[PBE] Cu2GeSe3 (copper germanium selenide) (Cm), Bi substituting for Ge, 1 out of 5: substitutional energy = 0.4 eV
[r2SCAN] LaIrSi3 (I4mm): unit-cell edge length a = 4.286 Å, length of lattice vector c = 9.872 Å [experimental value: a = 4.278, c = 9.831 Å (BaNiSn3-type tetragonal, 300 K, powder neutron diffraction)]
[r2SCAN] ordered Sn0.5Ge0.25Si0.25 (R3m), Sb substituting for Ge, 25% Sb doping: DOS within ~0.4 eV of EF = 0.214 states/eV per atom
[PET-OMAD-S (machine-learned potential)] As2 Ga3 Sb1 (P3m1), Sn substituting for Sb, 1 out of 4: substitutional energy = 0.7 eV
[HSE06+D3(BJ)] rock-salt BaSe (Fm-3m), (001) surface, 9.9 Å film: EA = 2.0 eV [experimental value: BaSe (cubic, Fm-3m): electron affinity = 0.95 eV (298 K)]
[optB86b-vdW] BiSbTe3 (R3m), sheet, 3 layers: calculated bandgap energy = 0.3 eV
[PBE+D3] Al1 Li1 O6 Sn2 (R3), neutral antisite Li on the Sn sublattice (site 1 of 2), 40-atom simulation cell, with respect to the elemental phases (remark: doubtful: it includes the strain energy of another functional's geometry): formation enthalpy = 4.7 eV
[optB86b-vdW] As2 Be2 Ca1 (11-20) (P-3m1), 7.6 Å thin film: calculated minimum direct energy gap = 1.753 eV
[PBE] C40 tantalum digermanide (0001), 4.5 Å thin film (remark: doubtful: it includes the strain energy of another functional's geometry): surface energy σ = 1.6 J/m^2
[r2SCAN] Ga3 Pt2, (0001) film, ~10 Å thick, outermost Ga replaced by In: DOS within ~0.2 eV of EF = 0.316 states/eV per atom
[PBEsol] Y3InN4 (I4/mmm), Sn substituting for In, 1 in 4: substitutional energy = 0.4 eV
[SevenNet-l3i5 (machine-learned potential)] vanadium(IV) oxide(R), (100) slab, 6.9 Å thin film: surface energy σ = 0.9 J/m^2
[PBEsol] Nb1 Si4 W1 (010) (P21/m), 4.6 Å thin film: work function Φ = 4.3 eV
[PBE+D3(BJ)] InSb3S6 (Cm), neutral S vacancy (site 1 of 6), 30-atom cell: average outward breathing displacement of the defect's nearest neighbours = -0.162 Å, maximum host-atom displacement Δr_max = 0.168 Å
[PBEsol] Cd1 Se1 Te2 Zn2 (11-20) (P3m1), 4.3 Å thin film: valence band maximum below the vacuum level = 5.5 eV
[RPBE] Co1 Ti1 (P4/mmm): DOS within ~0.4 eV of EF = 0.894 states/eV per atom, spin polarization near EF = 38.00 %, largest single-site spin moment (m_max) = 1.023 Bohr magnetons